DFT results

PET-OMAD-S (machine-learned potential) predicts that Cd2ZnTe3 (space group I-4m2) has a V/N of 32.1 A^3/atom.
PBEsol gives rock-salt KBr (space group Fm-3m) a CBM effective mass of 0.37 m₀. Experimentally, KBr (Fm-3m) has an electron mass of 0.7 m_e (polaron mass, low temperature, cyclotron resonance).
PBE predicts that WC-type ZrTe (+2.4% uniaxial strain parallel to [0001]) has a theoretical electronic band gap of 0.00 eV.
SCAN predicts that HgTe (space group F-43m) (at 8 GPa) has a V/N of 29.8 A^3/atom. Measurements on HgTe (F-43m) at ambient pressure find a volume of 33.70 Å³/atom (diffraction).
PBEsol+D3(BJ) gives brucite MgH2O2 (space group P-3m1) (at a pressure of 3 GPa) a theoretical direct gap Eg,dir of 4.835 eV.
PBEsol predicts that TiSb2 (space group I4/mcm) has an electronic density of states near the Fermi level (within about 0.4 eV) of 0.410 states/eV per atom.
LDA gives CaCP2 (space group R-3m) (remark: without LO-TO splitting) a top zone-centre optical mode of 1297 cm-1.
PBEsol gives BeCd3Te4 (space group P-43m) a K0 of 45 GPa.
PET-OMat-S (machine-learned potential) gives Nb3Al (space group Immm) a V/N of 17.9 A^3/atom.
PBEsol predicts that CaSn (space group Cmcm) has a crystallographic density Dx of 4.494 g cm⁻³, an average nearest-neighbor distance of 3.062 Å, a cell length a of 4.740 Å, a lattice constant b of 11.44 Å, a c of 4.327 Å and a ⟨d⟩ from the Ca site to its 15 NNs of 3.731 Å. Experimentally, it has a = 4.81, b = 11.54, c = 4.35 Å (base-centered orthorhombic Cmcm, single crystal, single-crystal X-ray diffraction, on the paper's own axes).
r²SCAN+rVV10 predicts that ZrIr2Zn (space group Fm-3m) has a theoretical electronic band gap of 0.00 eV.
SevenNet-l3i5 (machine-learned potential) gives ordered W0.25Mo0.75 (space group P2/m) a G_Hill of 53.67 GPa, an isotropic Young's modulus in the Voigt–Reuss–Hill (VRH) scheme of 151.3 GPa, a Hill-averaged Poisson ratio of 0.410, a polycrystalline longitudinal sound velocity of 5.361 km s⁻¹, a shear sound speed (polycrystalline) of 2.095 km s⁻¹ and a θD from elastic constants of 280.5 K.